First-principles data

## DyZn5 intermetallic (space group P6/mmm), (11-22) surface plane
DFT (r2SCAN) results
surface formation energy: 1.38 J m-2

## Sr2GaTaO6 (space group I4/m), gap: HSE06, wavelength: 589, thickness: 500
r²SCAN with independent particles and HSE06's gap, where absorption reaches 1 per μm results
photon energy at α = 1 × 10⁴ cm⁻¹: 5.92 eV

## palladium indium selenide (Pd2InSe3) (space group P-3m1)
hybrid DFT (HSE06) results
calculated band gap: 0.00 eV

## SnZn2GeP4 (space group I-4)
hybrid DFT (HSE06) results
phonon thermal conductivity along a at 300 K from the BTE with HSE06 force constants: 33.00 W/(m·K)
phononic thermal conductivity κph parallel to the crystallographic b axis at 300 K from the BTE at the HSE06 level: 33.00 W/(m·K)
component of the lattice thermal conductivity tensor along c at 300 K (DFT-HSE06, BTE): 32.86 W/(m·K)
HSE06 BTE mean free path Λ50 at 50% thermal conductivity accumulation at 300 K: 454.0 nm
κL,avg (300 K, isotopically pure, BTE, HSE06): 35.68 W/(m·K)
relative contribution of four-phonon processes to the scattering of heat-carrying modes at 300 K, from the Boltzmann transport equation with HSE06: 9.5 %

## Nb6Mo5Pt intermetallic (space group Immm)
DFT (r2SCAN) results
mass density: 10.24 g/cc
formation energy ΔEcp relative to the most competing phases: 4 meV per atom
cohesive energy (E_coh): 6.27 eV per atom
electronic DOS g(EF): 0.47 per eV per atom

## Ba3SbBO3 (space group P63/mmc), temperature: 900, bands: hse06, carriers: holes, doping: 19
AMSET without the carriers' screening of phonons (r²SCAN's bands fitted to HSE06's, without spin-orbit coupling) results
Seebeck coefficient calculated with AMSET at 900 K and a hole concentration of 10¹⁹ cm⁻³: 522 μV/K
maximum p-type power factor at 900 K from AMSET: 4.3 μW/(cm K²)
(S²σ)_max for hole doping along the highest-PF axis (AMSET, T = 900 K): 10.4 μW/(cm K²)
p-type power factor anisotropy at 900 K (AMSET, best-axis peak over worst-axis value at the same doping): 8.1
maximum p-type thermoelectric figure of merit at 900 K (assumed κL): 0.35

## GaZnAsS (space group R3m)
r²SCAN+rVV10 results
max. principal κL (300 K, BTE, r2SCAN): 22.78 W/(m·K)

## pyrochlore Sn2Dy2O7
r²SCAN0 results
static dielectric constant κ: 17.3

## BeHgSi2N4 (space group I-4)
Meep, on r²SCAN with the gap of HSE06 results
ER of the wire-grid polarizer (WGP) at 193 nm: 18.8 dB
pass-axis transmittance of the wire grid at 193 nm: 35 %

## La2Cu4Zn5 intermetallic (space group Fmmm)
DFT (r2SCAN) results
mass density: 7.37 g/cc
formation energy ΔEcp relative to the most competing phases: 26 meV per atom
cohesive energy (E_coh): 3.07 eV per atom
electronic DOS g(EF): 0.43 per eV per atom

## GaZnPS (space group R3m)
perturbation theory (r²SCAN) results
clamped-ion permittivity ε∞ used for AMSET transport calculations: 7.2

## chalcopyrite CdSiAs2 (space group I-42d), temperature: 300
hybrid DFT (HSE06) results
BTE-calculated κ_latt in the direction of easiest heat flow at 300 K (DFT-HSE06): 8.74 W/(m·K)
κL,avg (300 K, isotopically pure, BTE, HSE06): 8.56 W/(m·K)
relative contribution of four-phonon processes to the scattering of heat-carrying modes at 300 K, from the Boltzmann transport equation with HSE06: 13.0 %
HSE06 BTE mean free path Λ50 at 50% thermal conductivity accumulation at 300 K: 272.2 nm
phonon thermal conductivity along a at 300 K from the BTE with HSE06 force constants: 8.74 W/(m·K)
phononic thermal conductivity κph parallel to the crystallographic b axis at 300 K from the BTE at the HSE06 level: 8.74 W/(m·K)

## Ca2MnAs2 (space group Ibam)
hybrid DFT (HSE06) results
calculated band gap: 1.86 eV

## V5Ge3C (space group P63/mcm), (10-10) surface plane
DFT (r2SCAN) results
work function φ: 4.78 eV

## Sr4LaO10B3 (space group Cm), (010) surface plane
DFT (r2SCAN) results
remark: perhaps lowered by a distortion
surface formation energy: 1.89 J m-2

## strontium yttrium niobium oxide (Sr2YNbO6) (space group P21/c)
MPB, on r²SCAN with the gap of HSE06 results
shortest wavelength with anomalous dispersion in a waveguide: 634 nm

## bismuth magnesium tin oxide (Bi2MgSnO6) (space group R3)
HSEsol, of the electrons alone, at long wavelengths results
optical birefringence: 0.045
index of refraction (n): 2.201

## lutetium germanide (Lu5Ge3) (space group P63/mcm)
DFT (r2SCAN) results
heat of formation: -0.87 eV per atom
experiment: formation enthalpy = -0.9649 eV/atom (298.15 K)

## Cs2Zn3SnP4 (space group Cm)
hybrid DFT (HSE06) results
calculated smallest direct band-gap energy Eg,dir: 0.82 eV

## bismuth scandium sulfide (Bi3ScS6) (space group R-3)
DFT (r2SCAN) results
lattice thermal conductivity along the a axis at 300 K from the Boltzmann transport equation with r2SCAN: 1.20 W/(m·K)
κ_lat,b (300 K, BTE, r2SCAN): 1.20 W/(m·K)
phonon thermal conductivity along the c axis at 300 K from r2SCAN Boltzmann transport calculations: 1.08 W/(m·K)
r2SCAN BTE mean free path Λ50 at 50% thermal conductivity accumulation at 300 K: 38.1 nm
directionally averaged lattice thermal conductivity κl at 300 K for a monoisotopic composition (Peierls–Boltzmann equation, r2SCAN): 1.16 W/(m·K)
four-phonon contribution to the total scattering rate of heat-carrying phonons at 300 K (BTE, r2SCAN): 12.2 %

## Ga4CdAs4S (space group Cm)
r²SCANh results
calculated smallest direct band-gap energy Eg,dir: 1.49 eV
calculated band-gap energy (incl. SOC): 1.42 eV
mass density: 5.20 g/cc
formation energy ΔEcp relative to the most competing phases: 25 meV per atom

## CdAg2SiSeS3 (space group Cm)
HSE06+D3 results
magnetic moment: 0.00 μB/atom

## Fe5Co4 intermetallic (space group I4/mmm)
DFT (r2SCAN) results
hyperbolic window width ΔE: 0.00 eV
C* (CIE L*C*h): 1
L* colour parameter: 76
redness (a*): 1
yellowness (b*): 1
minimum plasma frequency over polarization directions: 6.40 eV

## MgHf3N4 (space group Pm-3m), temperature: 300
PET-MAD, anharmonic (SCPH), static frequency at 300 K, on a structure that the potential relaxed and DFT didn't results
static frequency of the lowest Γ-point optical phonon at 300 K from SCPH with a machine-learned potential: 138 cm^-1

## Mg7Pd2Ga2 (space group C2/m), (221) surface
DFT (r2SCAN) results
work function φ: 3.80 eV

## Zn2SiO4 (space group Pbca)
DFT (r2SCAN) results
volume: 11.5 Å³ per atom
experiment: Zn2SiO4 (R-3): volume = 12.46 Å³/atom (diffraction)

## VPtAl intermetallic (space group P63/mmc)
DFT (r2SCAN) results
mass density: 10.29 g/cc
formation energy ΔEcp relative to the most competing phases: 39 meV per atom
cohesive energy (E_coh): 5.42 eV per atom
electronic DOS g(EF): 0.79 per eV per atom

## aluminum vanadium oxide (AlVO4) (space group Cmcm)
hybrid DFT (HSE06) results
maximum phonon frequency ω_max at Γ (HSE06, no NAC): 1025 cm^-1
maximum IR mode intensity calculated with HSE06: 1173 km/mol per formula unit
HSE06 total integrated infrared absorption intensity per unit volume: 89.42 km/mol per Å³
HSE06 intensity of the strongest IR band as a share of the total IR intensity: 20 %

## Na2MnCo2 intermetallic (space group Immm)
DFT (r2SCAN) results
heat of formation: 0.57 eV per atom

## cadmium beryllium selenide (Cd4BeSe5) (space group I-4), (121) surface plane
r²SCAN+rVV10 results
remark: may be polar
surface formation energy: 0.67 J m-2

## zirconium tantalum nitride (ZrTaN) (space group P4/nmm)
DFT (r2SCAN) results
lowest principal value of ρe-ph at 300 K from the r2SCAN functional: 18.27 μΩ cm

## Be2GeSiAs4 (space group I-4)
derived from AMSET without the carriers' screening of phonons (r²SCAN's bands fitted to HSE06's, with spin-orbit coupling), and from the phonons' Boltzmann equation (r²SCAN) results
maximum p-type thermoelectric figure of merit at 600 K (κL scaled from 300 K): 0.091